Calculated properties

Formula & Space group & Case & Theory & Remark & Result & measured \\
\hline
cubic ZrAuCuIn & F-43m & in the ZrIrCuIn lattice & GGA-PBEsol & - & electron-phonon coupling constant λ 0.458; electrons' mean free path at 300 K 5.774 nm & - \\
orthorhombic TaRu$_{4}$Al$_{3}$ & Pmmm & - & r²SCAN & - & electron-phonon coupling constant λ 0.279; electrons' mean free path at 300 K 10.25 nm & - \\
B2 TiRe & - & - & GGA-PBEsol & - & electron-phonon coupling constant λ 0.305; electrons' mean free path at 300 K 12.32 nm & - \\
cubic RuCuP & F-43m & in the RuPdP lattice & GGA-PBEsol & - & electron-phonon coupling constant λ 0.478; electrons' mean free path at 300 K 5.241 nm & - \\
orthorhombic Ca$_{2}$Si$_{3}$ & Immm & - & r²SCAN & - & electron-phonon coupling constant λ 0.791; electrons' mean free path at 300 K 4.499 nm & - \\
orthorhombic TaGeSi & Fdd2 & in the MoGeSi lattice & r²SCAN & - & electron-phonon coupling constant λ 0.443; electrons' mean free path at 300 K 7.886 nm & - \\
tetragonal CoGa$_{2}$ & P4/mmm & +2% biaxial strain parallel to (110), zero out-of-plane strain & GGA-PBEsol & - & electron-phonon coupling constant λ 0.367; electrons' mean free path at 300 K 10.13 nm & - \\
LaCaAuAg & F-43m & on the lattice of SrCaAuAg & GGA-PBEsol & - & electron-phonon coupling constant λ 0.482; electrons' mean free path at 300 K 5.080 nm & - \\
orthorhombic W$_{3}$Ti & Ama2 & in the W$_{3}$Mo lattice & r²SCAN & - & electron-phonon coupling constant λ 0.893; electrons' mean free path at 300 K 1.760 nm & - \\
Ta3Nb3Ir2 & Pmm2 & - & r²SCAN & - & electron-phonon coupling constant λ 0.296; electrons' mean free path at 300 K 8.024 nm & - \\
orthorhombic Mo$_{3}$Al$_{5}$ & Cmmm & in the Ta$_{3}$Al$_{5}$ lattice & r²SCAN & - & electron-phonon coupling constant λ 0.784; electrons' mean free path at 300 K 2.108 nm & - \\
orthorhombic YZrB$_{4}$ & Immm & - & r²SCAN & - & electron-phonon coupling constant λ 0.251; electrons' mean free path at 300 K 16.60 nm & - \\
L12 TaAl$_{3}$ & - & - & GGA-PBEsol & - & electron-phonon coupling constant λ 0.677; electrons' mean free path at 300 K 4.967 nm & - \\
orthorhombic Y$_{2}$InGe & Amm2 & in the La$_{2}$InGe lattice & GGA-PBEsol & - & electron-phonon coupling constant λ 0.471; electrons' mean free path at 300 K 3.957 nm & - \\
W2Nb & Cmmm & - & r²SCAN & - & electron-phonon coupling constant λ 0.202; electrons' mean free path at 300 K 22.22 nm & - \\
cubic NbW$_{2}$Mo & Fm-3m & - & GGA-PBEsol & doubtful: two programs disagree under PBEsol & electron-phonon coupling constant λ 0.295 & - \\
monoclinic La$_{4}$CSeS$_{2}$ & P2/m & in the Y$_{4}$CSeS$_{2}$ lattice & GGA-PBEsol & - & electron-phonon coupling constant λ 0.450; electrons' mean free path at 300 K 6.568 nm & - \\
Ti$_{2}$CGe MAX phase & - & +1.5% biaxial strain parallel to (10-10), zero out-of-plane strain & r²SCAN & - & electron-phonon coupling constant λ 0.393; electrons' mean free path at 300 K 6.637 nm & - \\
cubic Cu$_{3}$Cd & Pm-3m & - & r²SCAN & - & electron-phonon coupling constant λ 0.246; electrons' mean free path at 300 K 20.83 nm & - \\
cubic TaRu$_{2}$Ti & Fm-3m & - & r²SCAN & - & electron-phonon coupling constant λ 0.727; electrons' mean free path at 300 K 4.312 nm & - \\
cubic ordered Ba$_{0.5}$Sr$_{0.5}$ & Pm-3m & - & GGA-PBEsol & - & electron-phonon coupling constant λ 0.187; electrons' mean free path at 300 K 14.16 nm & - \\
orthorhombic ordered Hf$_{0.75}$Zr$_{0.25}$N & Pmm2 & in the Hf$_{3}$TiN$_{4}$ lattice & GGA-PBEsol & - & electron-phonon coupling constant λ 0.324; electrons' mean free path at 300 K 11.60 nm & - \\
orthorhombic OsB$_{2}$ & Pmmn & under 3 GPa & GGA-PBEsol & - & electron-phonon coupling constant λ 0.462; electrons' mean free path at 300 K 6.829 nm & OsB2 (Pmmn) at ambient pressure: electron–phonon coupling constant = 0.5 (by McMillan's formula, inverted McMillan formula) \\
cubic ordered RuGa$_{0.5}$Al$_{0.5}$ & Fm-3m & - & GGA-PBEsol & - & electron-phonon coupling constant λ 0.378; electrons' mean free path at 300 K 7.043 nm & - \\